First-principles data

DFT (LDA) run on BiScTe₃, ultrathin sheet finished: computed smallest direct gap = 0.583 eV
DFT (LDA) run on ordered Si₀.₅Sn₀.₅ (C2/m) finished: computed smallest direct gap = 0.367 eV
DFT-PBEsol run on SiO₂ (Pccn), +0.8% (100) biaxial strain finished: computed smallest direct gap = 5.538 eV; vs lab value: unstrained SiO2 (P42/mnm): optical gap 8.75 eV (single crystal, 290 K, optical absorption threshold)
DFT (LDA) run on SnSrTi₂O₆ (P4/mmm) finished: computed smallest direct gap = 1.710 eV
HSE06@PBE run on CdAg₆Cl₈ (Fm-3m) finished: computed smallest direct gap = 2.536 eV
DFT-HSE06 run on TaVO₅ (Pnma), -2.4% (001) biaxial strain finished: computed smallest direct gap = 3.510 eV
HSE06@PBE run on KLiAu₂S₂ (Amm2), -0.8% (001) biaxial strain finished: computed smallest direct gap = 3.014 eV
DFT-PBE run on CuAu-ordered GaAlAs2 (P-4m2) finished: computed smallest direct gap = 1.115 eV
HSE06@PBE run on Ca₆ZrO₈ (Fm-3m) finished: computed smallest direct gap = 6.040 eV
HSE03 run on LuNbO₄ (P-4m2) finished: computed smallest direct gap = 3.075 eV
LAK run on Mg₃Zr₂O₇ (Cmc2₁) finished: computed smallest direct gap = 5.078 eV
HSE06@PBE run on InGaO₃ (R-3), -1% (0001) biaxial strain finished: computed smallest direct gap = 3.240 eV; vs lab value: unstrained InGaO3 (β-Ga2O3 type, C2/m): band gap 3.3 eV (approximate)